According to G₀W₀@r²SCAN, BaZnO2 in P3121 (start: r²SCAN) has a lowest direct Eg^QP (G0W0 from r2SCAN) of 4.40 eV and a lowest direct bandgap relative to the fundamental bandgap (one-shot GW from r2SCAN) of 0.02 eV.

According to G₀W₀@r²SCAN, Ba3OTe2 in Pnma (start: r²SCAN) has a lowest direct Eg^QP (G0W0 from r2SCAN) of 3.25 eV and a lowest direct bandgap relative to the fundamental bandgap (one-shot GW from r2SCAN) of 0.00 eV.

At the G₀W₀@r²SCAN level, GaAl₂N₃ in Cm, no. 8 (start: r²SCAN) shows a lowest direct Eg^QP (G0W0 from r2SCAN) of 5.23 eV and a lowest direct bandgap relative to the fundamental bandgap (one-shot GW from r2SCAN) of 0.00 eV. In the lab, GaAl2N3 (alloy, P63mc) shows a band gap of 4.87 eV (film, optical transmittance and reflectance).

At the G₀W₀@r²SCAN level, Y3Ga5O12 in Ia-3d (start: r²SCAN) shows a lowest direct Eg^QP (G0W0 from r2SCAN) of 6.05 eV and a lowest direct bandgap relative to the fundamental bandgap (one-shot GW from r2SCAN) of 0.00 eV. When it is measured, the optical gap is 5.5 eV (295 K, absorption onset).